compound, symmetry, case, lab value, functional, result
hafnium monoboride (HfB), "Cmcm, #63", "(001) slab, t_film = 11.2 Å", "bulk HfB (phase not stated): band gap 0 eV (a metal, no gap)", hybrid DFT (HSE06), calculated bandgap 0.00 eV
GaAl3As2Sb2, R3m, "neutral Al vacancy (site 3 of 3), 32-atom cell", -, DFT (r2SCAN), average outward relaxation of the first-neighbor shell around the defect -0.232 Å; max. displacement of host atoms 0.242 Å
HfV2Ga4, I4/mmm, "(101) surface, 4.0 Å film", "bulk HfV2Ga4 (I4/mmm): band gap 0 eV (a metal, no gap)", hybrid DFT (HSE06), calculated bandgap 0.00 eV
Ca4Au2Ge, "R-3m, #166", "(10-11) slab, t_film = 4.3 Å", -, r2SCAN+rVV10, average DOS within approximately ±0.2 eV of the Fermi level 0.941 states/eV per atom
KInSbH, "R3m, #160", "(11-20) slab, t_film = 13.6 Å", -, DFT (LDA), IP 4.13 eV
Nb4O5, "P42/nmc, #137", "tungsten replacing niobium, site fraction 1/16", -, hybrid DFT (HSE06), average DOS within approximately ±0.4 eV of the Fermi level 0.149 states/eV per atom
Ta4RhCo, P4/mcc, "(101) surface, 7.8 Å film", -, DFT (r2SCAN), ⟨d_NN⟩ 2.512 Å; extent of the slab's atomic coordinates along the surface normal 6.311 Å; minimum interatomic distance 2.372 Å
Sc2OS2, P4/nmm, -, -, rev-vdW-DF2, average volume per atom 17.1 A^3/atom